Calculated properties

DFT (PBE) predicts that a two-dimensional structure of NbS2 (two monolayers stacked with a 180° twist, sulfur above niobium) has an average DOS within approximately ±0.2 eV of the Fermi level of 0.582 states/eV per atom. PET-OMat-S (machine-learned potential) predicts that CuAu-ordered InGaSb2 in P-4m2 (SL with (m, n) = (1, 1)) has a volume of 33.2 Å³ per atom. DFT (r2SCAN) predicts that tetragonal FeCoNi in I4mm has a total magnetic moment per atom of 1.76 μB per atom. When Fe0.3333Co0.3333Ni0.3333 (alloy, Fm-3m) is measured, the saturation moment per atom is 1.7 μB (5 K, SQUID magnetometry). MS2 gives a two-dimensional structure of MoS2 (bilayer, 180° twist, S on top of S) an electron affinity χ of 4.32 eV. rSCAN predicts that tetragonal CsAlF4 in I-4m2 has a calculated energy band gap of 7.62 eV. PET-OMAD-S+D3(BJ) (machine-learned potential) gives a two-dimensional structure of GaSe (bilayer, parallel stacking, Se over Se) an interlayer binding energy E_b of the two sheets of 0.326 J m-2. PBE+D3(BJ) gives a two-dimensional structure of InGaSe2 (remark: doubtful) an ionization energy of 6.04 eV. WC gives ZrNbC2 in P4/mmm an average DOS within approximately ±0.4 eV of the Fermi level of 0.314 states/eV per atom. DFT (PBE) gives orthorhombic Fe2CoPt3NiRh in Pmm2 (SL with (m, n) = (1, 1)) an average bond length from Rh to its 12 closest atoms of 2.693 angstrom. optB88-vdW gives a sheet of WS2 (two layers, turned 180°, S over W) an electron affinity χ of 4.11 eV. MS2 predicts that Co2Ni2Si3Ge in Pm (1 + 1 superlattice) has a calculated energy band gap of 0.00 eV. DFT (r2SCAN) gives Cu3Ga in P63/mmc (remark: doubtful: it includes the strain energy of another functional's geometry) a heat of formation of -0.10 eV per atom. DFT (PBEsol) gives FeSeS in P21212 (2 + 2 superlattice) (remark: doubtful) a harmonic average of the effective mass of holes over crystal directions of 2.047 m₀. DFT (PBEsol) gives RhNiCu in P3m1 a ρ of 10.40 g/cm³, an average nearest-neighbor distance of 2.503 angstrom, a lattice parameter a of 2.589 angstrom, a unit-cell parameter c of 6.193 angstrom and an average bond length from Rh to its 12 closest atoms of 2.585 angstrom. DFT (PBE) predicts that monoclinic Mg2Zn2S3Se in Cm (SL with (m, n) = (4, 4)) has an electron band mass of 0.20 m₀. DFT (PBEsol) predicts that tetragonal MnCrRhCo in P4/nmm (SL with (m, n) = (1, 1)) has a ρ of 9.090 g/cm³, an average nearest-neighbor distance of 2.511 angstrom, a lattice parameter a of 4.088 angstrom, a unit-cell parameter c of 5.875 angstrom, an average bond length from Mn to its 8 closest atoms of 2.528 angstrom and an average bond length from Cr to its 8 closest atoms of 2.506 angstrom.